Simulation summary

formula; symmetry; system; functional; result; expt.
Nb; Im-3m; -; revPBE; cell volume per atom 18 Å^3/atom; volume = 17.98 Å³/atom (diffraction)
Pt4Pb7Sb; R3; -; WC; computed energy band gap 0.0 eV; -
hcp zinc metal; P63/mmc; -; PBE; cell volume per atom 15 Å^3/atom; volume = 15.21 Å³/atom (diffraction)
double perovskite Ca2TiSiO6; -; +3% biaxial strain in the (001) plane; r2SCAN; "strain-induced change in total energy 21.98 meV atom⁻¹; average in-plane stress (σ_xx + σ_yy)/2 (tensile > 0) 10.92 GPa"; -